DFT results

DFT-PBEsol predicts that Co3Ag2Cu in P3m1 has a near-Fermi-level density of states (DOS, window half-width ≈ 0.4 eV) of 0.822 states/eV per atom, a spin polarization near the Fermi level of -60.96 % and a highest spin moment of any atom of 1.824 μ_B. DFT-PBE gives tetragonal Nb4N3 (+0.75% biaxial strain in the (110) plane) a unit-cell parameter a of 4.404 Å, a cell length c of 8.716 Å, a density ρ of 8.127 g cm⁻³, an average nearest-neighbor distance of 2.189 Å, a shortest N nearest-neighbour distance of 2.179 Å and a longest N bond length in the first coordination shell of 2.207 Å. In experiments on unstrained Nb4N3 (γ, I4/mmm), a = 4.386, c = 8.683 Å. In experiments on unstrained NbN0.75 (alloy, γ, I4/mmm), the density is 8.32 g/cm³ (pycnometric). MACE-MPA-0+D3(BJ) (machine-learned potential) gives 2H-tungsten diselenide (+0.8% uniaxial strain along [1-100]) (remark: without LO-TO splitting) a highest optical phonon frequency at Γ of 297 cm-1. Experimentally, unstrained WSe2 (P63/mmc) has a highest zone-centre phonon of 310 cm⁻¹ (resonant Raman scattering). r2SCAN+D3(BJ)-ATM predicts that SnSiO4 in F-43m has a formation energy from the elements of -2.14 eV/atom. MACE-MPA-0+D3(BJ) (machine-learned potential) predicts that Ba2OI2 in Cmmm (remark: without LO-TO splitting) has a highest optical phonon frequency at Γ of 325 cm-1. DFT (r2SCAN) gives TaMo in Cmmm (+2.25% biaxial strain in the (100) plane, other dimensions held) a near-Fermi-level density of states (DOS, window half-width ≈ 0.2 eV) of 0.762 states/eV per atom and a mean Fermi speed of 6.240 10⁵ m/s. DFT (r2SCAN) gives ZrWGe2Si2 in Amm2 a density ρ of 8.429 g cm⁻³, an average nearest-neighbor distance of 2.733 Å, a unit-cell parameter a of 4.729 Å, a lattice constant b of 4.743 Å, a cell length c of 8.371 Å and a mean Zr-site bond distance (CN = 10) of 2.757 Å. revPBE predicts that tantalum arsenide (TaAs) in P6_3/mmc (remark: doubtful) has a mean Fermi speed of 3.920 10⁵ m/s. MACE-MPA-0 (machine-learned potential) gives gallium (Ga) in Cmce (-0.8% uniaxial strain along [010]) (remark: without LO-TO splitting) a highest optical phonon frequency at Γ of 198 cm-1. Experimentally, unstrained Ga (Cmce) has a highest zone-centre phonon of 246 cm⁻¹ (Raman scattering). GW (G0W0 from PBE) gives GaB2N2P in P3m1 (at 15 GPa) a theoretical minimum direct energy gap of 2.684 eV. DFT-PBE predicts that SnGeSi10 in Cm (-1.2% biaxial strain in the (010) plane) has a mean atomic volume of 21.4 Å³ per atom. DFT-PBEsol gives PdPtNi6 in P4/mmm a density ρ of 11.69 g cm⁻³, an average nearest-neighbor distance of 2.540 Å, a unit-cell parameter a of 3.594 Å, a cell length c of 7.187 Å and a mean Pd-site bond distance (CN = 12) of 2.543 Å.